optB88-vdW gives HfZrN2 in P4/mmm (+1.6% biaxial strain in the (001) plane) a calculated band gap of 0.00 eV.

GGA-PBE predicts that GePb5C5Sn in Cm (+3% biaxial strain in the (001) plane) has a calculated band gap of 0.00 eV.

GGA-PBEsol predicts that SnWO5 in I4mm has a calculated band gap of 2.17 eV.

In the lab, NaI (phase not stated) shows a band gap of 5.9 eV (Tl-activated phosphor host). HSE06@PBE predicts that NaI in Cmmm has a calculated band gap of 3.31 eV.

GGA-PBEsol predicts that InAl3AsBi3 in Cm has a calculated band gap of 0.00 eV.

In the lab, unstrained C (diamond II, Fd-3m) shows a band gap of 5.47 eV. SCC-DFTB (tight binding) gives 4H-C (-0.8% strain applied along the [0001] axis) a calculated band gap of 6.76 eV.

GGA-PBEsol predicts that IrCo in R-3m (+1.2% uniaxial strain along [0001]) has a calculated band gap of 0.00 eV.

In the lab, BiTeCl (P63mc) shows a band gap of 0.77 eV (an absorption edge that doping may raise slightly, at 5 K, by infrared transmission, on thin flakes). HSE06@PBE gives BiTeCl in P63mc (biaxial ε_∥ = +1.5%, (0001) plane) a calculated band gap of 1.55 eV.

DFT-LDA predicts that Ti2AgAl in P4/mmm has a calculated band gap of 0.00 eV.

As measured, Ga0.75Al0.25N (alloy, amorphous) has an optical gap of 4.1 eV (film, from transmission cutoff near 300 nm, UV-visible transmission). HSEsol gives ordered Ga0.75Al0.25N in P3m1 a calculated band gap of 3.57 eV.

DFT-LDA predicts that ordered Ge0.9Si0.1 in R3m (biaxial ε_∥ = -1.5%, (10-10) plane) has a calculated band gap of 0.00 eV.

HSE06@PBE predicts that SrBiO2I in Cmcm (-1.5% strain along the [100] axis, no transverse cell relaxation) has a calculated band gap of 3.79 eV.

WC gives Ca2PI in R-3m a calculated band gap of 1.62 eV.

Measurements on LiBiO3 (Pccn) find an optical gap of 1.8 eV (diffuse reflectance). WC gives LiBiO3 in R-3 a calculated band gap of 1.11 eV.

HSE06 hybrid DFT gives BaSrZr2O6 in Pmm2 (remark: doubtful: the cell's symmetry or starting geometry may have kept it from a lower structure) a calculated band gap of 4.83 eV.

In experiments on InP (F-43m) at ambient pressure, the band gap is 1.35 eV (300 K). GW (G0W0@PBE) predicts that InP in R-3m (under an applied pressure of 12 GPa) has a calculated band gap of 0.79 eV.